First-principles data

GGA-PBEsol predicts that ScGaAlN3 in Imm2, orthorhombic (P = 2.5 GPa) has a computed minimum direct energy gap of 2.027 eV. HSE gives B2NP in R3m, rhombohedral (under biaxial strain of +1.5% in the (10-10) plane) a computed minimum direct energy gap of 2.085 eV, a strain energy of 6.954 meV per atom and an average in-plane stress (σxx + σyy)/2 (tensile > 0) of 8.569 GPa. HSE gives BAs in R-3m, rhombohedral (in the BP lattice) a computed minimum direct energy gap of 3.273 eV. When unstrained BAs (zinc blende, F-43m) is measured, the smallest direct gap is 4.12 eV (300 K, spectroscopic ellipsometry). HSE predicts that Mg3ZnS2Te2 in R3m, rhombohedral has a computed minimum direct energy gap of 2.303 eV.